[PW91] fluorite-type NiSi₂ (remark: without LO-TO splitting): highest zone-center phonon = 308 cm-1
[DFT-PBEsol] Pb3SnTi2O9 (space group Cmm2): electron effective mass = 0.78 m_e
[PBE+D3(BJ)] Bi4AsTe4I (space group C2/m), +3% biaxial strain in the (100) plane, other dimensions held: mean distance to the nearest neighbour = 3.105 Å, shortest distance from I to its first shell of neighbours = 3.315 Å, longest distance from I to its first shell of neighbours = 3.376 Å
[DFT-PBE] Cu3Au-type Pt₃Sn: density of states within about 0.2 eV of the Fermi level = 0.293 states/eV per atom, mean Fermi velocity = 3.163 10⁵ m/s, shear modulus (Hill average) = 58.94 GPa, Young's modulus (Hill average) = 160.6 GPa, elastic constant C11 = 260.5 GPa, elastic constant C12 = 161.8 GPa
[rSCAN] CaH2 (space group P42/mnm) (remark: doubtful: it includes the strain energy of another functional's geometry): energy relative to the Pnma structure = 124.3 meV/atom
[DFT-PBEsol] OPb, sheet: lowest optical phonon at the zone centre (negative if imaginary) = 79.50 cm⁻¹
[DFT-PBEsol] FeTe (space group Fm3̄m) (remark: not the ground state): density = 8.039 g/cm³, mean distance to the nearest neighbour = 2.666 Å, lattice constant a = 5.332 Å, mean distance from the Fe site to its 6 nearest neighbours = 2.666 Å [experiment: FeTe (tetragonal, P4/nmm): density 6.8 g/cm³ (298 K)]
[DFT-PBEsol] paraelectric LiNbO₃, 3 GPa: calculated band gap = 2.61 eV [experiment: LiNbO3 (R3c) at ambient pressure: band gap 3.76 eV (powder, diffuse reflectance)]
[EAM (force field)] Cu₄Ni (space group C2/m), under biaxial strain of +1.5% in the (001) plane: volume = 11.8 Å³/atom
[DFT-PBE] Cl₂Fe₂O₅Sr₃ (space group I4/mmm), same cell size and shape as Sr₃Fe₂O₅Br₂: density of states within about 0.4 eV of the Fermi level = 0.277 states/eV per atom, spin polarisation near the Fermi level = -30.74 %, largest spin moment on one atom = 3.660 μB [experiment: Cl2Fe2O5Sr3 (I4/mmm): ordered moment 4.4 μB (for Fe, at a low temperature, by neutron diffraction, on a powder)]
[rSCAN] NbReS₂Se₂ (space group P6̄m2) (remark: doubtful: it includes the strain energy of another functional's geometry): formation energy = -0.67 eV/atom
[DFT-r2SCAN] Te₄TiW, sheet (remark: doubtful: it includes the strain energy of another functional's geometry): formation energy = -0.33 eV/atom